Calculated properties

compound, symmetry, theory, unit-cell parameter a [Å], cell parameter along the b axis [Å], cell length c [Å], measured
PbFeO(BO3), Pnma, BEEF-vdW, 6.884, 6.040, 8.790, "a = 7.009, b = 5.941, c = 8.334 Å (X-ray diffraction, on the paper's own axes)"
BaMgF4, Cmc21, revPBE+D3, 4.152, 14.844, 5.905, "a = 4.121, b = 14.488, c = 5.815 Å (150 K, diffraction, on the paper's own axes)"